Computed values

Formula & Space group & measured & Method & Remark & Result \\
\hline
monoclinic Ga2SbB2P5 & Cm, monoclinic & - & DFT-r2SCAN & - & electron effective mass 0.41 m_e \\
rhombohedral BaPdInAl & R3m, rhombohedral & - & PET-OMat-S (machine-learned potential) & - & V/N 27.5 Å³ per atom \\
monoclinic ordered Cs0.5K0.5O & C2/c, monoclinic & - & DFT-PBEsol & - & ΔEf -1.08 eV/atom \\
PbTe & P63/mmc & PbTe (Fm-3m): highest zone-centre phonon 31.69 cm⁻¹ (300 K, zone-centre TO phonon) & DFT-HSE06 & without LO-TO splitting & highest-frequency Γ mode without LO–TO splitting 108 cm^-1 \\